Computed values

Q: What does DFT (PBE) give for monoclinic AlIn₂Ga₃N₆ [No. 8] (+1% [100] uniaxial strain)?
A: The cell volume per atom is 13.0 Å³/atom.

Task: estimate the PET-OMAD-S (machine-learned potential) result for PbSiGe2 [P-4m2].
Answer: c44 31.87 GPa

Q: What does DFT (PBE) give for tetragonal barium iron niobate (Ba₂FeNbO₆) [No. 123]?
A: The lattice parameter a is 4.032 Å, the c is 8.415 Å, the mass per unit volume is 6.305 g/cm3, the mean nearest-neighbour distance is 2.157 Å, the distance from oxygen to the closest atom in its first coordination shell is 1.972 Å and the longest O–neighbour distance in the first coordination sphere is 2.016 Å.

Q: What does SCAN give for AgTlGe2O6 [R-3] (remark: doubtful)?
A: The reciprocal of the direction-averaged inverse hole effective mass is 2.362 m₀.

Q: What does DFT (LDA) give for Pb3Sn2ZnTe6 [P4mm] (remark: doubtful: it includes the strain energy of another functional's geometry)?
A: The formation energy is -0.25 eV/atom.

Task: estimate the GW (G0W0 from PBE) result for HgMg3S2Se2 [P3m1].
Answer: calculated minimum direct band gap 1.929 eV

Q: What does DFT (PBE) give for wurtzite CdSe [P63mc]?
A: The softest optical mode frequency at q = 0 (negative if unstable) is 30.14 cm^-1.

Q: What does r²SCAN+D3(BJ) give for trigonal selenium (Se) [No. 152] (-1% [112̄0] uniaxial strain) (remark: doubtful: it relaxed to a cell whose proportions differ from the given one's by over 8%)?
A: The conduction-band effective mass is 0.21 m₀.

Task: estimate the MACE-MPA-0+D3(BJ) (machine-learned potential) result for orthorhombic zirconium germanate (ZrGeO₄) [No. 31].
Answer: cell volume per atom 11.3 Å³/atom
Measurements on ZrGeO4 (I41/a) find a volume of 10.41 Å³/atom (diffraction).

Task: estimate the PET-OMat-S (machine-learned potential) result for tetragonal Mn₃Co₃Ni₂N₂ [No. 115] (remark: without LO-TO splitting).
Answer: highest optical phonon frequency at Γ 631 cm^-1

Q: What does hybrid DFT (HSE06) give for trigonal ordered AlSe₀.₇₅S₀.₂₅ [No. 156] (same cell size and shape as Ga₄Se₃S)?
A: The calculated energy band gap is 1.74 eV.

Task: estimate the PBE+U result for K4MnPtF12 [R-3m].
Answer: maximum site-projected spin moment 2.557 Bohr magnetons